ScInS<sub>2</sub> in P6<sub>3</sub>/mmc | SCAN | calculated E<sub>gap</sub>: 0.70 eV
Sr<sub>3</sub>InPO<sub>3</sub> in P6<sub>3</sub>/mmc | DFT-PBEsol | calculated E<sub>gap</sub>: 0.00 eV
AgGeP<sub>2</sub> in I-42d | DFT-r2SCAN | calculated E<sub>gap</sub>: 0.00 eV
magnesium orthostannate in Pbam | MGGAC | calculated E<sub>gap</sub>: 4.19 eV
Ba<sub>2</sub>OsBiO<sub>6</sub> in R-3 | DFT-r2SCAN (remark: not the ground state) | calculated E<sub>gap</sub>: 1.07 eV
arsenic monoselenide in C2/m, lattice fixed to that of AuSe | DFT-HSE06 | calculated E<sub>gap</sub>: 0.00 eV [measured: unstrained AsSe (amorphous): optical gap 1.55 eV (298 K, photon energy where absorption coefficient is about 8 cm-1, optical transmission)]
CuInGeS<sub>4</sub> in I-4 | DFT-r2SCAN | calculated E<sub>gap</sub>: 1.56 eV
Sr<sub>2</sub>IrCoSi<sub>2</sub> in P-4m2 | DFT-HSE06 | calculated E<sub>gap</sub>: 0.00 eV
KLaO2 in R-3m | PBE0@PBE | calculated E<sub>gap</sub>: 6.19 eV
PtGeS<sub>2</sub>Se in C2/m | DFT-HSE06 | calculated E<sub>gap</sub>: 1.58 eV
Na<sub>3</sub>WO<sub>3</sub>F<sub>3</sub> in R3 | DFT-HSE06 | calculated E<sub>gap</sub>: 6.27 eV
ZrIrP in F-43m | rSCAN | calculated E<sub>gap</sub>: 1.20 eV
tungsten sulfide selenide in P-6m2, 2:2 superlattice | vdW-DF3-opt2 | calculated E<sub>gap</sub>: 0.74 eV [measured: WSeS (P3m1): optical gap 1.84 eV (film, 1 layer, photoluminescence band centre)]
In<sub>2</sub>GaBSb<sub>2</sub>P<sub>2</sub> in Pmm2 | DFT (LDA) | calculated E<sub>gap</sub>: 0.00 eV
Sc<sub>2</sub>NiZn<sub>3</sub> in R-3m | DFT-HSE06 | calculated E<sub>gap</sub>: 0.00 eV
MgGaTlSe<sub>2</sub>Te<sub>2</sub> in C2, [001]–[010] shear strain: +4.5% | r²SCANh | calculated E<sub>gap</sub>: 1.30 eV
RbKLi<sub>2</sub>Se<sub>2</sub> in P4mm, +1.5% (110) biaxial strain | MS1 | calculated E<sub>gap</sub>: 3.03 eV
CuInW<sub>2</sub>O<sub>8</sub> in C2/c | r²SCAN+D3(BJ)-ATM | calculated E<sub>gap</sub>: 0.82 eV
GaAl<sub>3</sub>P<sub>4</sub> in P3m1 | DD-PBE0 | calculated E<sub>gap</sub>: 2.44 eV
w-boron nitride in P6<sub>3</sub>mc | B3LYP | calculated E<sub>gap</sub>: 7.36 eV [measured: BN (hexagonal, P63/mmc): band gap 6.4 eV (approximate)]
Pt<sub>2</sub>AgAu<sub>5</sub> in I4/mmm | HSE12 | calculated E<sub>gap</sub>: 0.00 eV
BaSiP2O8 in C2/m, at 6 GPa | GW (G₀W₀@HSE06) | calculated E<sub>gap</sub>: 8.91 eV
Zr<sub>3</sub>MoW<sub>2</sub>Si<sub>3</sub> in Amm2 | r²SCAN+D3(BJ) | calculated E<sub>gap</sub>: 0.00 eV
CoInSi in P21/m, +3% biaxial strain in the (010) plane, other dimensions held | r²SCAN+rVV10 | calculated E<sub>gap</sub>: 0.00 eV
GeS2 in P3121, +0.75% biaxial strain in the (0001) plane | DFT-HSE06 | calculated E<sub>gap</sub>: 3.04 eV [measured: unstrained GeS2 (phase not stated): band gap 3.4 eV]
lithium hexafluoroantimonate(V) in Fm-3m | DFT-PBEsol | calculated E<sub>gap</sub>: 4.95 eV
LiBeP in R-3m | HSE12s | calculated E<sub>gap</sub>: 1.61 eV
AuGaI4 in I-4, on the lattice of AgGaI4 | GW (G₀W₀@r²SCAN) | calculated E<sub>gap</sub>: 3.46 eV
silyl rubidium in P2<sub>1</sub>/m | DFT-HSE06 | calculated E<sub>gap</sub>: 2.88 eV
MgSn4SeTe4 in I4mm | DFT-PBEsol | calculated E<sub>gap</sub>: 0.00 eV
zinc(II) oxide, uniaxial [1-100] strain of +1%, laterally clamped | HISS | calculated E<sub>gap</sub>: 3.44 eV [measured: unstrained ZnO (P63mc): band gap 3.2 eV (bulk)]
CaMgBiCl in R-3m | PBEsol+D3(BJ) | calculated E<sub>gap</sub>: 1.49 eV